{"formula": "SnCuLa3Se7", "sg": "P63, #173", "case": "+1.2% biaxial strain in the (0001) plane", "xc": "DFT-PBEsol", "volume [Å³ per atom]": 26}
{"formula": "Mo2TaN3", "sg": "Amm2, #38", "xc": "PET-OMAD-S (machine-learned potential)", "volume [Å³ per atom]": 10}
{"formula": "NiPtCuW", "sg": "I-4m2, #119", "xc": "DFT-PBEsol", "volume [Å³ per atom]": 13}
{"formula": "ruthenium oxide (RuO2)", "sg": "P42/mnm, #136", "case": "+3% biaxial strain in the (110) plane", "xc": "DFT-HSE06", "volume [Å³ per atom]": 11, "expt.": "unstrained RuO2 (P42/mnm): volume 10.45 Å³/atom (diffraction)"}